Computed values

Within LDA, Pt3SSe5 (Cm) is found to have a volume of 19 Å³ per atom.

Pb2HfZrO6 (P4mm) was studied in SevenNet-0 (machine-learned potential), where its volume equals 15 Å³ per atom.

Within PBEsol, CoNi3B2 (Fmm2) is found to have a volume of 8 Å³ per atom.

TiTaSi4 (Amm2) was studied in PET-OMAD-S (machine-learned potential), where its volume equals 14 Å³ per atom.

Within PET-OMat-S (machine-learned potential), Sc2YN3 (I4/mmm) is found to have a volume of 13 Å³ per atom.

Y2Re4SiGeC2 (Amm2) was studied in PW91, where its volume equals 16 Å³ per atom.

Experimentally, KO3Br (R3m) has a volume of 16.95 Å³/atom (diffraction). Within r2SCAN, KO3Br (R3m) is found to have a volume of 17 Å³ per atom.

Experiment gives Ge (P43212) a volume of 20.45 Å³/atom (diffraction). germanium-III was studied in PBE, where its volume equals 22 Å³ per atom.

As measured, NaNbO3 (Pm-3m) has a volume of 12.24 Å³/atom (diffraction). cubic perovskite sodium niobate was studied in PBE, where its volume equals 13 Å³ per atom.

In2Ga2Al2SbAs5 (C2) was studied in PBEsol, where its volume equals 26 Å³ per atom.

Ta3MoWC5 (Imm2) was studied in revPBE, where its volume equals 11 Å³ per atom.

Within PBEsol, TiGeSi (Fdd2) is found to have a volume of 15 Å³ per atom.